cubic Cd₄TeS₃ (No. 215) | DFT-PBE | harmonic average of the effective mass of holes over crystal directions: 0.220 m0 | VRH shear modulus G: 15.75 GPa | VRH-averaged elastic modulus E: 42.59 GPa | mixing energy relative to CdTe and CdS in the F-43m structure: 30.52 meV atom⁻¹ | ν_H: 0.352 | aggregate compressional wave velocity V_P: 3.748 km s⁻¹
MgSnI6, sheet | hybrid DFT (HSE06) | valence band maximum below the vacuum level: 7.12 eV
millerite (nickel monosulfide) (No. 160), Cu substitutional on Ni, 16.7% Cu-doped | DFT (r2SCAN) | mean density of states in a window of roughly ±0.4 eV centred on E_F: 0.572 states/eV per atom
tetragonal Zn₈SeS₃Te₄ (No. 119) | DFT-PBEsol | ΔH_f: -0.53 eV atom⁻¹
MgAl2O4 spinel (Fd-3m), neutral Al vacancy, 28-atom cell | DFT (LDA) (remark: doubtful) | M_tot per cell: 3 Bohr magnetons
monoclinic La₄N₃H₂F (No. 10) | DFT-PBEsol | average distance from F to its 4 nearest neighbors: 2.823 angstrom | average distance from H to its 4 nearest neighbors: 2.522 angstrom
orthorhombic ZrTiGe₂Si₂ (No. 22) | r2SCAN+rVV10+SOC (remark: doubtful: it includes the strain energy of another functional's geometry) | mixing energy relative to TiGeSi and ZrGeSi in the F222 structure: 30.43 meV atom⁻¹
Nb4Se3S5, sheet | DFT-PBEsol (remark: doubtful) | mean density of states in a window of roughly ±0.4 eV centred on E_F: 0.671 states/eV per atom
trigonal Sn₂GeSTe₂ (No. 156), Sb substitutional on Ge, substituted fraction x = 1/4 | DFT-PBE | a: 4.305 angstrom | unit-cell edge length c: 11.03 angstrom | ⟨d_NN⟩ (dopant site, 6-fold coordination): 3.034 angstrom | relative change in mean atomic volume: 1.601 %
tetragonal yttrium oxide fluoride, (100)-oriented surface, film thickness 3.8 Å | PET-OMat-S (machine-learned potential) | specific surface energy: 0.79 J m⁻²
B1 hafnium mononitride | DFT-PBEsol | volume: 11.4 Å³/atom; vs lab value: volume 11.53 Å³/atom (diffraction)
cubic manganese monosulfide (No. 225) | DFT-PBEsol | magnetic moment per atom: 1.83 μ_B/atom
trigonal PbSi₅C₆ (No. 157) | DFT-PBE | volume: 11.6 Å³/atom
rhombohedral CdZnSSe (No. 160), neutral S vacancy, 28-site supercell | revPBE | theoretical maximum gap around the Fermi energy: 2.184 eV | theoretical HOMO-LUMO gap: 2.184 eV; vs lab value: Cd0.5Zn0.5S0.5Se0.5 (wurtzite, P63mc): band gap 2.45 eV (film, 300 K, optical transmission)
MgS2 (R-3m), (11-20) surface, 21.9 Å film | hybrid DFT (HSE06) | electron affinity χ: 3.63 eV
rock-salt KCl (Fm-3m), (001) surface, 12.5 Å film | DFT-PBE (remark: doubtful: it includes the strain energy of another functional's geometry) | specific surface energy: 0.10 J m⁻²; vs lab value: surface energy 0.11 J/m² ((001) face, extrapolated to 0 K, cleavage or contact angle)